{"compound": "Mg2SnGeO6", "space_group": "R3", "method": "DFT-LDA", "mean atomic volume [A^3/atom]": 10.2}
{"compound": "Ga3AlP3As", "space_group": "Cm", "method": "MACE-MPA-0 (machine-learned potential)", "mean atomic volume [A^3/atom]": 21.5}
{"compound": "LuS", "space_group": "P63/mmc", "method": "PET-OMAD-S (machine-learned potential)", "mean atomic volume [A^3/atom]": 19.2, "observed": "LuS (Fm-3m): volume = 18.85 Å³/atom (diffraction)"}
{"compound": "B5 In1 N5 P1", "space_group": "P3m1, No. 156", "method": "rVV10", "mean atomic volume [A^3/atom]": 10.8}
{"compound": "Fe3 Pd2 Pt1", "space_group": "P4/mmm, No. 123", "method": "DFT (PBE)", "mean atomic volume [A^3/atom]": 13.9}
{"compound": "Hf1 Ni2 Si3 Ti2", "space_group": "Pm, No. 6", "system": "biaxially strained by +3% in the (001) plane", "method": "DFT (PBEsol)", "mean atomic volume [A^3/atom]": 14.3}
{"compound": "wurtzite BeTe", "space_group": "P63mc", "method": "PET-MAD-S 1.6 (machine-learned potential)", "mean atomic volume [A^3/atom]": 22.7}
{"compound": "Ag2 Bi1 Ga1 O4", "space_group": "P-3m1, No. 164", "method": "DFT (PBEsol)", "mean atomic volume [A^3/atom]": 14.6}